{"formula": "titanium vanadium silicide (TiVSi2)", "sg": "Cmmm", "case": "at 8 GPa", "xc": "LAK", "remark": "doubtful", "Fermi velocity averaged over the Fermi surface [10⁵ m/s]": 3.911}
{"formula": "ordered Hf0.5Ti0.5S2", "sg": "P2/m", "xc": "HSE03", "remark": "doubtful: the step to a band edge, which was taken from another method's bands, may not hold here", "calculated band gap Eg [eV]": 0.66}
{"formula": "wurtzite GaAs", "case": "under biaxial strain of -2.4% in the (0001) plane", "xc": "r²SCAN", "volume [Å^3/atom]": 21.9, "observed": "unstrained GaAs (F-43m): volume = 22.59 Å³/atom (diffraction)"}
{"formula": "InI", "sg": "Cmcm", "case": "+1.6% uniaxial strain along [010]", "xc": "r²SCAN", "CBM effective mass [m₀]": 0.25}
{"formula": "Hf3ReS4Se4", "sg": "P3m1", "case": "at 4 GPa", "xc": "LDA", "D(E) averaged from about 0.4 eV below to about 0.4 eV above EF [states/eV per atom]": 0.358, "highest spin moment of any atom [Bohr magnetons]": 0.002}
{"formula": "HgCdSTe", "sg": "R3m", "case": "+1.5% biaxial strain in the (10-10) plane, other dimensions held", "xc": "PBEsol", "elastic strain energy [meV atom⁻¹]": 3.962, "direction-averaged in-plane stress σip (positive for tension) [GPa]": 1.541}
{"formula": "vanadium tungsten carbide (VWC2)", "sg": "Pmm2", "case": "under biaxial strain of -3% in the (001) plane", "xc": "SCAN", "D(E) averaged from about 0.2 eV below to about 0.2 eV above EF [states/eV per atom]": 0.630, "Fermi velocity averaged over the Fermi surface [10⁵ m/s]": 3.269}
{"formula": "triclinic NiV2O6", "xc": "HSE06", "highest spin moment of any atom [Bohr magnetons]": 1.645}
{"formula": "tungsten aluminum sulfide (W4AlS8)", "sg": "F-43m", "xc": "PET-OMat-S (machine-learned potential)", "volume [Å^3/atom]": 18.0}
{"formula": "SiGe2C", "sg": "P-4m2", "case": "+1% uniaxial strain along [100]", "xc": "GFN1-xTB (tight binding)", "volume [Å^3/atom]": 18.0}
{"formula": "rock-salt ZrC", "xc": "MACE-MPA-0 (machine-learned potential)", "formation enthalpy [eV per atom]": -0.88, "observed": "formation enthalpy = -207.1 kJ/mol (298 K)"}
{"formula": "Ni2CuSn intermetallic", "sg": "Amm2", "xc": "LDA", "D(E) averaged from about 0.2 eV below to about 0.2 eV above EF [states/eV per atom]": 0.611}
{"formula": "barium scandium niobium oxide (Ba2ScNbO6)", "sg": "Pmm2", "xc": "PBEsol", "calculated lowest direct bandgap [eV]": 1.219}
{"formula": "ZrSiC2", "sg": "P3m1", "xc": "r²SCAN", "calculated band gap Eg [eV]": 1.10}
{"formula": "wurtzite ZnS", "sg": "P6_3mc", "xc": "PBE0@PBE", "calculated lowest direct bandgap [eV]": 3.958, "observed": "band gap = 3.91 eV (2H, 2 K, gap at Gamma)"}
{"formula": "Zr7Co6 intermetallic", "sg": "R-3m", "case": "lattice parameters set to Nb7Co6 values", "xc": "PBEsol", "mean NN distance [Å]": 2.527, "d_avg (Zr site to first-shell neighbours) [Å]": 2.814}
{"formula": "chromium osmium oxide (CrOsO6)", "sg": "P4/mbm", "case": "under biaxial strain of -0.5% in the (001) plane", "xc": "r²SCAN", "cell parameter a [Å]": 5.065, "c-axis length [Å]": 7.340, "ρ_calc [g/cm3]": 5.964, "mean NN distance [Å]": 1.827, "shortest O–neighbor distance in the first coordination shell [Å]": 1.813, "longest O–X distance (X = first-shell neighbor) [Å]": 1.864}
{"formula": "Pt2LiZn intermetallic", "sg": "P4/mmm", "xc": "LDA", "D(E) averaged from about 0.2 eV below to about 0.2 eV above EF [states/eV per atom]": 0.232, "Fermi velocity averaged over the Fermi surface [10⁵ m/s]": 8.427}
{"formula": "TiPtAl2 intermetallic", "sg": "Fm-3m", "xc": "PBEsol", "volume [Å^3/atom]": 14.8}
{"formula": "cobalt nickel silicide (Co3Ni2Si10)", "sg": "I4/mmm", "case": "under biaxial strain of -0.8% in the (110) plane", "xc": "PBE", "strain component in the direction normal to (110) [%]": 0.985}
{"formula": "TlSbTe2", "sg": "R-3m", "xc": "PET-OMat-S (machine-learned potential)", "shear modulus (VRH average) [GPa]": 12.97, "Hill-averaged Young's modulus [GPa]": 33.69, "single-crystal elastic constant C11 [GPa]": 49.11, "single-crystal elastic constant C12 [GPa]": 15.22, "single-crystal elastic constant C13 [GPa]": 22.74, "single-crystal elastic constant C33 [GPa]": 33.54}
{"formula": "copper mercury chloride (Cu2HgCl4)", "sg": "I-42m", "xc": "PBEsol", "formation enthalpy [eV per atom]": -0.52}
{"formula": "PbTe", "sg": "P63/mmc", "xc": "PBEsol", "volume [Å^3/atom]": 41.5, "observed": "PbTe (Fm-3m): volume = 33.36 Å³/atom (120 K, diffraction)"}
{"formula": "Ge3Si3N8", "sg": "P-6", "case": "+1.5% biaxial strain in the (0001) plane", "xc": "PBEsol", "remark": "doubtful", "harmonic mean of the directional hole effective masses [m₀]": 2.542}